Calculated properties

Task: estimate the TASK result for Ba₂LaRuO₆ in P-1, #2 (+0.5% biaxial strain in the (100) plane) (remark: not the ground state).
Answer: largest on-site spin moment 2.176 Bohr magnetons
As measured, unstrained Ba2LaRuO6 (P-1) has an ordered moment of 1.96 μB (powder, for Ru, neutron diffraction).

Task: estimate the DFT-LDA result for InFeF₆ in P-1, #2.
Answer: largest on-site spin moment 3.877 Bohr magnetons

Q: What does HISS give for ZrVS₄ in P2/m, #10?
A: The largest on-site spin moment is 1.117 Bohr magnetons.

Task: estimate the HISS result for V₃GaO₆ in R3, #146.
Answer: largest on-site spin moment 1.682 Bohr magnetons

Q: What does r2SCAN+rVV10 give for ScSbNi₂O₆ in R3, #146 (-1% biaxial strain in the (11-20) plane) (remark: not the ground state)?
A: The largest on-site spin moment is 1.675 Bohr magnetons.
In the lab, ScSbNi2O6 (R3) shows an ordered moment of 1.87 μB (for Ni, in a helical model with equal moments, at 1.7 K, by neutron diffraction, on a powder).

Q: What does DFT (PBEsol) give for CuNiGe₃O₈ in Cm, #8 (-2.25% biaxial strain in the (100) plane)?
A: The largest on-site spin moment is 1.567 Bohr magnetons and the mean in-plane stress σ_∥ (positive = tensile) is -9.633 GPa.

Q: What does DFT (PBEsol) give for K₂MoF₅ in P4/mmm, #123 (remark: not the ground state; doubtful: two programs disagree under PBEsol)?
A: The largest on-site spin moment is 1.850 Bohr magnetons.

Task: estimate the r2SCAN+SOC result for defect chalcopyrite manganese gallium sulfide.
Answer: largest on-site spin moment 4.390 Bohr magnetons and maximum on-site orbital magnetic moment (absolute value) 0.001 Bohr magnetons

Q: What does r2SCAN meta-GGA give for AgFeS2 in I-4?
A: The largest on-site spin moment is 3.473 Bohr magnetons.

Task: estimate the DFT-LDA result for CuCrO2 in Cmcm (at 1.5 GPa).
Answer: largest on-site spin moment 2.820 Bohr magnetons
As measured, CuCrO2 (R-3m) at ambient pressure has an ordered moment of 2.8 μB (single crystal, for Cr, 5 K, neutron diffraction).

Q: What does r2SCAN+rVV10 give for CoC₂N₂SeS in Cm, #8?
A: The largest on-site spin moment is 2.456 Bohr magnetons.

Task: estimate the DFT (PBEsol) result for NiSnF6 in R-3.
Answer: largest on-site spin moment 1.689 Bohr magnetons

Task: estimate the WC result for MnCN2 in R-3m.
Answer: largest on-site spin moment 4.417 Bohr magnetons

Task: estimate the WC result for CaMnC2O6 in R-3.
Answer: largest on-site spin moment 4.401 Bohr magnetons

Task: estimate the SOGGA result for LiY₂RuO₆ in P2₁/c, #14 (remark: not the ground state).
Answer: largest on-site spin moment 1.908 Bohr magnetons

Q: What does N12-SX give for PdFeOTe in P4/nmm, #129 (at 1.5 GPa)?
A: The largest on-site spin moment is 3.349 Bohr magnetons.

Q: What does DFT-LDA give for full-Heusler TiFe₂Ge (on the lattice of TiFe2Si)?
A: The largest on-site spin moment is 0.000 Bohr magnetons.

Q: What does MS-PBEl give for VGeO4 in I-4?
A: The largest on-site spin moment is 0.950 Bohr magnetons.

Q: What does HISS give for CoFCl in P2₁/m, #11?
A: The largest on-site spin moment is 2.707 Bohr magnetons.

Q: What does r2SCAN+rVV10 give for Rb₂CuF₅ in P4/mmm, #123 (remark: not the ground state)?
A: The largest on-site spin moment is 1.203 Bohr magnetons.

Q: What does PBEsol+U give for Sr₂FeTaO₆ in Fm-3m, #225 (remark: not the ground state)?
A: The largest on-site spin moment is 4.404 Bohr magnetons.

Q: What does AM05+SOC give for Ni₄SnSiO₈ in F-43m, #216?
A: The largest on-site spin moment is 1.527 Bohr magnetons and the maximum on-site orbital magnetic moment (absolute value) is 0.162 Bohr magnetons.

Q: What does rMGGAC give for Cu₂MnSiSe₄ in I-42m, #121?
A: The largest on-site spin moment is 4.453 Bohr magnetons.

Task: estimate the DFT (PBEsol) result for MnTiF₆ (manganese fluorotitanate) in Fm-3m, #225 (+2% uniaxial strain along [111], other dimensions held).
Answer: largest on-site spin moment 4.332 Bohr magnetons, energy relative to the unstrained structure 1.884 meV per atom and longitudinal stress in uniaxial tension (+) or compression (−) 1.937 GPa

Task: estimate the r2SCAN0 result for Ni2SiO4 in Fd-3m (+1.5% biaxial strain in the (111) plane).
Answer: largest on-site spin moment 1.760 Bohr magnetons
Experimentally, unstrained Ni2SiO4 (Pnma) has an ordered moment of 2.03 μB (for Ni, 2 K, neutron powder diffraction).

Task: estimate the MVS result for CoC₂N₂S₂ in C2/m, #12.
Answer: largest on-site spin moment 2.598 Bohr magnetons
As measured, it has an ordered moment of 3.018 μB (for Co, 1.5 K, powder neutron diffraction).

Q: What does r2SCAN-L give for La₂FeZnO₆ in R-3, #148 (at 10 GPa)?
A: The largest on-site spin moment is 1.673 Bohr magnetons.

Task: estimate the HISS result for CuBi₂VO₆ in C2/m, #12 (on the lattice of CuBi2MnO6).
Answer: largest on-site spin moment 0.834 Bohr magnetons

Task: estimate the HSE03 result for Cu₂SiO₄ in I-42d, #122 (+0.8% biaxial strain in the (001) plane).
Answer: largest on-site spin moment 0.803 Bohr magnetons, energy relative to the unstrained structure 0.815 meV per atom and mean in-plane stress σ_∥ (positive = tensile) 1.487 GPa

Q: What does HISS give for CuSiSO2 in Pmc21 (at 4 GPa)?
A: The largest on-site spin moment is 0.566 Bohr magnetons.

Q: What does HSE06 hybrid DFT give for AgCu₂AlO₄ in I-42m, #121?
A: The largest on-site spin moment is 0.763 Bohr magnetons.

Q: What does optB88-vdW+U give for NiGa2S4 in C2/m?
A: The largest on-site spin moment is 1.586 Bohr magnetons.